{"formula": "NpB2", "sg": "P6/mmm", "xc": "PET-OMat-S (machine-learned potential)", "cell volume per atom [Å3/atom]": 11, "measured": "volume 11.49 Å³/atom (diffraction)"}
{"formula": "Ta2TiSi2C5", "sg": "P3m1", "xc": "OFR2", "cell volume per atom [Å3/atom]": 12}
{"formula": "ZnSbSe2I", "sg": "C2/m", "xc": "SevenNet-0 (machine-learned potential)", "remark": "doubtful: it relaxed to a cell whose proportions differ from the given one's by over 8%", "cell volume per atom [Å3/atom]": 29}
{"formula": "HgMg4Se2Te3", "sg": "R3m", "xc": "MACE-MPA-0+D3(BJ) (machine-learned potential)", "cell volume per atom [Å3/atom]": 31}
{"formula": "La2YScGa4", "sg": "P4/mmm", "xc": "PET-OMAD-S (machine-learned potential)", "cell volume per atom [Å3/atom]": 23}
{"formula": "low-temperature monoclinic barium bismuth oxide", "sg": "P21/c", "case": "under biaxial strain of +3% in the (001) plane", "xc": "DFT (PBEsol)", "cell volume per atom [Å3/atom]": 17, "measured": "unstrained BaBiO3 (P21/c): volume 16.36 Å³/atom (diffraction)"}
{"formula": "Nb5WSi4", "sg": "P4/mmm", "xc": "DFT (PBEsol)", "cell volume per atom [Å3/atom]": 16}
{"formula": "RuIrO4", "sg": "Pmn21", "xc": "r2SCAN meta-GGA", "cell volume per atom [Å3/atom]": 11}
{"formula": "Ti2Ni3", "sg": "Cmcm", "xc": "DFT (PBEsol)", "cell volume per atom [Å3/atom]": 12}
{"formula": "Sr2CaBr6", "sg": "C2/m", "xc": "rev-vdW-DF2", "cell volume per atom [Å3/atom]": 34}
{"formula": "CoPd2IrGe8", "sg": "C2", "case": "3 GPa", "xc": "PET-OMAD-S (machine-learned potential)", "cell volume per atom [Å3/atom]": 16}
{"formula": "In3Ga3PSb5", "sg": "Pm", "case": "uniaxial strain ε = +1.6% along [001]", "xc": "r2SCAN meta-GGA", "cell volume per atom [Å3/atom]": 31}
{"formula": "WAg3", "sg": "Pm-3m", "xc": "DFT (PBEsol)", "cell volume per atom [Å3/atom]": 17}
{"formula": "Rb2ZnSnTe4", "sg": "I-42m", "xc": "SevenNet-l3i5 (machine-learned potential)", "cell volume per atom [Å3/atom]": 37}
{"formula": "dicesium plutonyl tetrachloride (Cs2PuO2Cl4)", "sg": "C2/m", "xc": "SevenNet-0 (machine-learned potential)", "cell volume per atom [Å3/atom]": 32, "measured": "volume 29.50 Å³/atom (141 K, diffraction)"}
{"formula": "Sc2Co2Zn", "sg": "Immm", "xc": "PET-OMat-S (machine-learned potential)", "cell volume per atom [Å3/atom]": 16}
{"formula": "Ba2Ir2Al7Tl", "sg": "P2/m", "xc": "MACE-MPA-0 (machine-learned potential)", "cell volume per atom [Å3/atom]": 23}
{"formula": "K2Ga2As3", "sg": "P21/c", "case": "uniaxial strain ε = +0.75% along [100]", "xc": "r2SCAN meta-GGA", "cell volume per atom [Å3/atom]": 26, "measured": "unstrained K2Ga2As3 (P21/c): volume 25.95 Å³/atom (diffraction)"}
{"formula": "C6Cl4Se6Ru2", "sg": "C2/m", "case": "2 GPa", "xc": "r2SCAN+rVV10", "cell volume per atom [Å3/atom]": 24}
{"formula": "CdAs2S4", "sg": "R-3m", "xc": "rev-vdW-DF2", "cell volume per atom [Å3/atom]": 20}
{"formula": "Zr8Au2GaPd", "sg": "P422", "xc": "DFT (PBEsol)", "cell volume per atom [Å3/atom]": 20}
{"formula": "Ba2Pd3O5", "sg": "Cmmm", "case": "at 10 GPa", "xc": "DFT (PBEsol)", "cell volume per atom [Å3/atom]": 14}
{"formula": "strontium metaplumbate (SrPbO3)", "sg": "Pm-3m", "xc": "HSE06 hybrid DFT", "cell volume per atom [Å3/atom]": 15, "measured": "SrPbO3 (Pnma): volume 14.54 Å³/atom (diffraction)"}
{"formula": "Co8Fe4SnSi3", "sg": "Pm-3m", "xc": "r2SCAN meta-GGA", "cell volume per atom [Å3/atom]": 12}
{"formula": "IrCu6", "sg": "R-3m", "xc": "SevenNet-l3i5 (machine-learned potential)", "cell volume per atom [Å3/atom]": 12}
{"formula": "MgBeZn2Te4", "sg": "P3m1", "xc": "HSE06 hybrid DFT", "cell volume per atom [Å3/atom]": 28}
{"formula": "barium manganese arsenide (BaMn2As2)", "sg": "I4/mmm", "case": "under biaxial strain of +2% in the (100) plane", "xc": "DFT (PBEsol)", "cell volume per atom [Å3/atom]": 22}
{"formula": "ScBi3Se2Te4", "sg": "Imm2", "xc": "PET-MAD-S 1.6 (machine-learned potential)", "cell volume per atom [Å3/atom]": 31}
{"formula": "In4NP3", "sg": "P3m1", "xc": "GFN1-xTB (tight binding)", "cell volume per atom [Å3/atom]": 24}
{"formula": "C6F15P", "sg": "R-3", "case": "1.5 GPa", "xc": "HSE06+D3", "cell volume per atom [Å3/atom]": 12, "measured": "C6F15P (R-3) at ambient pressure: volume 12.85 Å³/atom (100 K, diffraction)"}
{"formula": "carbon (C)", "sg": "C2/m", "xc": "vdW-DF2", "cell volume per atom [Å3/atom]": 6, "measured": "C (Fd-3m): volume 5.67 Å³/atom (323 K, diffraction)"}
{"formula": "CuAu-ordered copper indium disulfide", "sg": "P-4m2", "case": "uniaxial strain ε = +1% along [110]", "xc": "rMS-RPBEl", "cell volume per atom [Å3/atom]": 22, "measured": "unstrained CuInS2 (I-42d): volume 21.22 Å³/atom (diffraction)"}